DFT results

molybdenum ruthenium rhodium silicide (MoRuRhSi) (space group I4/mmm, tetragonal)
functional: AM05
energy of formation: -0.52 eV/atom

In$_3$Ga$_3$Sb$_2$As$_3$P (space group Cm, monoclinic)
functional: r2SCAN+D3(BJ)-ATM
energy of formation: -0.29 eV/atom

FeTaTeSe$_2$ (space group Pm, monoclinic)
functional: LDA
remark: not the ground state
density of states within about 0.4 eV of the Fermi level: 0.674 states/eV per atom
spin polarisation near the Fermi level: -30.95 %
largest spin moment on one atom: 2.338 μB

TiSi$_3$C$_4$ (space group P3m1, trigonal)
functional: WC
remark: doubtful: it includes the strain energy of another functional's geometry
energy of formation: -0.19 eV/atom

NaGaSSe (space group I2$_1$2$_1$2$_1$, orthorhombic)
functional: SevenNet-0 (machine-learned potential)
energy of formation: -0.90 eV/atom

Ca$_3$PI$_3$ (space group Pmm2, orthorhombic)
functional: TASK
hole mass (harmonic mean over directions): 1.574 m_e

Ga$_2$AlP$_2$As (space group Imm2, orthorhombic)
functional: GGA-PBEsol
lowest optical phonon at the zone centre (negative if imaginary): 93.16 cm⁻¹

SrAgSb (space group P-6m2)
functional: LDA
volume: 27.1 Å³/atom
measured: SrAgSb (P63/mmc): volume = 27.93 Å³/atom (diffraction)

intermetallic SrMg$_4$Sc (space group F$\bar{4}$3m, cubic), +0.8% [110] uniaxial strain
functional: r²SCAN
volume: 27.1 Å³/atom

barium cadmium bismuth bromide (BaCdBiBr) (space group R$\bar{3}$m, rhombohedral)
functional: MS0
energy of formation: -1.21 eV/atom

intermetallic Ag$_3$PtCu$_2$Al$_2$ (space group Fmmm, orthorhombic)
functional: GGA-PBEsol
transverse speed of sound in a polycrystal: 1.931 km/s
elastic Debye temperature: 266.3 K

V3Fe (space group Pm-3n), -2.25% biaxial strain in the (001) plane, other dimensions held
functional: HSE
remark: without LO-TO splitting
top optical phonon: 398 cm-1

In4BSb5 (space group Imm2)
functional: r²SCAN
lowest optical phonon at the zone centre (negative if imaginary): 35.90 cm⁻¹

PbSi$_5$C$_4$Ge$_2$ (space group P3m1, trigonal)
functional: LDA
density of states within about 0.4 eV of the Fermi level: 0.168 states/eV per atom

Ga$_3$Al$_2$N$_4$P (space group Cm, monoclinic), +1% biaxial strain parallel to (010)
functional: r²SCAN
volume: 12.6 Å³/atom

lead zinc oxide (PbZn$_3$O$_4$) (space group P$\bar{4}$m2, tetragonal)
functional: r²SCAN
calculated band gap: 0.87 eV

Si2SnGe (space group Cc), -2% uniaxial strain along [001]
functional: HSE
lowest optical phonon at the zone centre (negative if imaginary): 78.26 cm⁻¹

tantalum tungsten vanadium sulfide (TaWV$_2$S$_8$) (space group Pmm2, orthorhombic), +1.6% biaxial strain parallel to (010)
functional: r2SCAN+D3(BJ)
volume: 18.6 Å³/atom

intermetallic MgSn$_2$Bi$_2$ (space group Cmc2$_1$, orthorhombic)
functional: LDA
density of states within about 0.2 eV of the Fermi level: 0.401 states/eV per atom

TaVMn4Ga2 (space group I4/mmm)
functional: PET-OMat-S (machine-learned potential)
shear modulus (Hill average): 88.71 GPa
Young's modulus (Hill average): 221.2 GPa
highest zone-centre vibration of the computed cell: 288.7 cm⁻¹
Poisson's ratio (Hill average): 0.247
longitudinal speed of sound in a polycrystal: 5.320 km/s
transverse speed of sound in a polycrystal: 3.084 km/s

Ti3FeRh2 (space group P4/mmm)
functional: HSE03
remark: doubtful: the cells may be in different spin or electronic states, so their differences needn't come from the stated change; without LO-TO splitting
top optical phonon: 339 cm-1

In$_4$SbP$_3$ (space group Cm, monoclinic)
functional: r2SCANh
remark: doubtful: it includes the strain energy of another functional's geometry
energy of mixing from InSb and InP in the P63mc structure: 48.81 meV/atom

intermetallic LaCu$_2$Al (space group P6$_3$/mmc, hexagonal)
functional: GGA-PBEsol
lowest optical phonon at the zone centre (negative if imaginary): 49.31 cm⁻¹
resistivity from phonons at 300 K (in the basal plane): 40.31 μΩ cm
resistivity from phonons at 300 K (along c): 144.7 μΩ cm
electron-phonon coupling constant λ: 0.892
electrons' mean free path at 300 K: 3.768 nm

WSn3S6Te2 (space group P3m1)
functional: MS0
density of states within about 0.4 eV of the Fermi level: 0.192 states/eV per atom